{"formula": "Cr8F48Mg3Sb", "sg": "#2", "xc": "r2SCAN+U+rVV10", "remark": "the magnetic order is undecided", "maximum local magnetic moment [μ_B]": 1.32, "net magnetization [T]": 0.18, "absolute spin polarisation at the Fermi level [%]": 100, "lowest energy among non-FM spin configurations, referenced to FM [meV per magnetic atom]": 1}
{"formula": "MgZr intermetallic", "sg": "#123", "xc": "r²SCAN", "maximum local magnetic moment [μ_B]": 0.49, "net magnetization [T]": 0.00, "absolute spin polarisation at the Fermi level [%]": 0.00, "lowest energy among non-FM spin configurations, referenced to FM [meV per magnetic atom]": -9}
{"formula": "cobalt niobium sulfide CoNb4S8", "sg": "#194", "xc": "r²SCAN", "maximum local magnetic moment [μ_B]": 2.04, "net magnetization [T]": 0.00, "absolute spin polarisation at the Fermi level [%]": 0.00, "lowest energy among non-FM spin configurations, referenced to FM [meV per magnetic atom]": -24}
{"formula": "Ruddlesden-Popper bilayer calcium ruthenate", "xc": "r²SCAN", "remark": "the magnetic order is undecided", "maximum local magnetic moment [μ_B]": 1.13, "net magnetization [T]": 0.32, "absolute spin polarisation at the Fermi level [%]": 100, "lowest energy among non-FM spin configurations, referenced to FM [meV per magnetic atom]": 0.0, "measured": "ordered moment = 1.95 μB (orthorhombic bilayer Ruddlesden-Popper, single crystal, for Ru, vibrating sample magnetometry)"}
{"formula": "MnFeB", "sg": "C2/m", "xc": "r²SCAN", "maximum local magnetic moment [μ_B]": 2.55, "net magnetization [T]": 0.00, "absolute spin polarisation at the Fermi level [%]": 0.00, "lowest energy among non-FM spin configurations, referenced to FM [meV per magnetic atom]": -5}
{"formula": "Y7Mn8SbTe8O48", "sg": "P-1", "xc": "HSE06", "remark": "the magnetic order is undecided", "maximum local magnetic moment [μ_B]": 3.33, "net magnetization [T]": 0.00, "lowest energy among non-FM spin configurations, referenced to FM [meV per magnetic atom]": -2}
{"formula": "barium ruthenium vanadium oxide Ba12Ru3VO28", "sg": "#1", "xc": "r²SCAN", "remark": "the magnetic order is undecided", "maximum local magnetic moment [μ_B]": 0.80, "net magnetization [T]": 0.05, "lowest energy among non-FM spin configurations, referenced to FM [meV per magnetic atom]": 1}
{"formula": "Fe5Al6 intermetallic", "sg": "#71", "xc": "r²SCAN", "maximum local magnetic moment [μ_B]": 2.47, "net magnetization [T]": 0.00, "absolute spin polarisation at the Fermi level [%]": 0.00, "lowest energy among non-FM spin configurations, referenced to FM [meV per magnetic atom]": -17}
{"formula": "chromium titanium fluoride CrTi7F24", "sg": "#2", "xc": "r2SCAN+U", "remark": "the magnetic order is undecided", "maximum local magnetic moment [μ_B]": 2.46, "net magnetization [T]": 0.27}
{"formula": "Fe2Zn intermetallic", "sg": "#164", "xc": "r²SCAN", "maximum local magnetic moment [μ_B]": 2.57, "net magnetization [T]": 1.53, "absolute spin polarisation at the Fermi level [%]": 30, "lowest energy among non-FM spin configurations, referenced to FM [meV per magnetic atom]": 66}
{"formula": "MnO6Si2Zn", "sg": "#15", "xc": "r2SCANh", "maximum local magnetic moment [μ_B]": 4.22, "net magnetization [T]": 0.00, "lowest energy among non-FM spin configurations, referenced to FM [meV per magnetic atom]": -1}
{"formula": "monoclinic copper(II) fluoride", "xc": "r²SCAN", "maximum local magnetic moment [μ_B]": 0.74, "net magnetization [T]": 0.00, "lowest energy among non-FM spin configurations, referenced to FM [meV per magnetic atom]": -26.9, "measured": "ordered moment = 0.75 μB (for Cu, at 1.9 K, by neutron diffraction, on a powder)"}
{"formula": "Y5Os2O12", "sg": "C2/m", "xc": "r²SCAN", "maximum local magnetic moment [μ_B]": 0.70, "net magnetization [T]": 0.00, "lowest energy among non-FM spin configurations, referenced to FM [meV per magnetic atom]": -27}
{"formula": "vanadium telluride V5Te8", "sg": "#12", "xc": "r²SCAN", "maximum local magnetic moment [μ_B]": 2.01, "net magnetization [T]": 0.32, "absolute spin polarisation at the Fermi level [%]": 79, "lowest energy among non-FM spin configurations, referenced to FM [meV per magnetic atom]": 16}
{"formula": "barium zirconium tungsten oxide Ba24Zr5WO36", "sg": "#147", "xc": "r²SCAN", "remark": "the magnetic order is undecided", "maximum local magnetic moment [μ_B]": 0.77, "net magnetization [T]": 0.02, "lowest energy among non-FM spin configurations, referenced to FM [meV per magnetic atom]": 0.0}
{"formula": "barium tin ruthenium oxide Ba4SnRu3O12", "sg": "#166", "xc": "r²SCAN", "remark": "the magnetic order is undecided", "maximum local magnetic moment [μ_B]": 1.14, "net magnetization [T]": 0.00}